First-principles data

compound	symmetry	experiment	functional	result
hexagonal TbSF	P6_3/mmc, #194	TbSF (P4/nmm): volume 16.55 Å³/atom (diffraction)	PBE	average volume per atom 17 Å³/atom
Fr2CdNiF6	Fm-3m	-	r²SCAN+U	enthalpy of formation -2.6 eV/atom